First-principles data

La3Ir2PtSn3 in P31m, Ga incorporated on the Sn sublattice (Ga_{Sn}), 1 in 9; optPBE-vdW (remark: doubtful: it includes the strain energy of another functional's geometry); substitution energy 0.21 eV
PdNiIn2Bi in P3m1, (11-20) surface, 4.5 Å film; DFT-PBEsol; surface energy 0.74 J/m²
Sc3ZrCo8 in R3m; DFT-HSE06; density of states within about 0.4 eV of the Fermi level 0.731 states/eV per atom
HfWCr4 in F-43m, Cu incorporated on the Cr sublattice (Cu_{Cr}), 1 in 16; DFT-r2SCAN; lattice constant a 6.905 Å; mean distance from the doped site to its 6 nearest neighbours 2.511 Å; change in volume per atom 0.007 %
Pb2SSe in P4/nmm, (110) surface, 12.3 Å film; DFT-PBEsol; computed smallest direct gap 1.109 eV; vs lab value: bulk PbS0.5Se0.5 (alloy, Fm-3m): band gap 0.33 eV (300 K)
Zr3SnO8 in P-43m; AM05; formation energy -3.00 eV per atom
GeSi2 in P2/m; DD-RSH-CAM; computed widest gap near the Fermi level 0.977 eV; computed gap between filled and empty levels 0.977 eV
AlB2-type VB2 in P6/mmm, (10-11) surface, 3.9 Å film; DFT (LDA) (remark: doubtful: it includes the strain energy of another functional's geometry); surface energy 3.00 J/m²
LaTiAlGe2 in I-4m2, (100) surface, 4.1 Å film; DFT-HSE06; computed band gap 0.38 eV
Ga3AlN3As in Pm; TM; density of states within about 0.4 eV of the Fermi level 0.047 states/eV per atom
ZrSnSe4 in Cmc21, sheet, 3 layers; HSE12s; computed band gap 1.15 eV
Sn2Zr3Se8 in C2/m, Ge incorporated on the Sn sublattice (Ge_{Sn}), 1 in 4; DFT-PBEsol; lattice constant a 14.38 Å; lattice constant b 7.607 Å; lattice constant c 6.651 Å; mean distance from the doped site to its 6 nearest neighbours 2.899 Å; change in volume per atom -0.674 %
Mn3FeIr12 in Im-3m; DFT-PBEsol; density of states within about 0.4 eV of the Fermi level 1.078 states/eV per atom; spin polarisation near the Fermi level 23.94 %; largest spin moment on one atom 2.475 μB; magnetocrystalline anisotropy (positive for an easy axis) 0.000 meV/atom; magnetocrystalline anisotropy per volume (positive for an easy axis) 0.000 MJ/m³; orbital moment of the most magnetic element 0.128 μB
Ga4Te5Se in P1; DFT-HSE06; volume 31.2 Å³ per atom
Sn5SSe4 in I4/mmm, (110) facet, 11.8 Å film; MS1 (remark: doubtful: it includes the strain energy of another functional's geometry); surface energy 0.04 J/m²
TaNb2VN4 in P3m1; MACE-MPA-0 (machine-learned potential); lowest optical phonon at the zone centre (negative if imaginary) 83.90 cm⁻¹